Within PBE0, cubic barium metastannate is found to have a calculated energy band gap of 2.80 eV. In the lab, it shows a band gap of 3.0 eV (perovskite, approximate).

a (001)-oriented orthorhombic chromium monoboride surface (film thickness 4.4 Å) was studied in WC (remark: doubtful), where its calculated energy band gap equals 0.00 eV. Experimentally, bulk CrB (orthorhombic, Bf type, Cmcm) has a band gap of 0 eV (metallic, no gap).

Within GW (G₀W₀@PBE), GaAlO3 (No. 8) is found to have a calculated energy band gap of 5.21 eV. In the lab, GaAlO3 (alloy, R-3c) shows a band gap of 6.45 eV (film, XPS energy-loss onset).

a (11-20)-oriented CdZnTe2 surface (No. 156) (film thickness 6.8 Å) was studied in PBE, where its calculated energy band gap equals 1.90 eV.

The (100) surface of Sr2CoReO6 (I4/m) (8.4 Å film) was studied in PBE (remark: not the ground state; doubtful: the gap is so narrow that the bands may be crossed or inverted), where its calculated energy band gap equals 0.06 eV.

Within r2SCAN, a sheet of SnPtSeS3 is found to have a calculated energy band gap of 1.46 eV.

Within B3LYP, Hf2Sn2Se3S5 (Cm) is found to have a calculated energy band gap of 0.68 eV.

gamma-copper monochloride was studied in HSE06 (remark: doubtful: the cells may differ in a second way, such as a distortion that only some of them made, so their differences needn't come from the stated change), where its calculated energy band gap equals 2.35 eV. Experimentally, it has a band gap of 3.4 eV (4 K).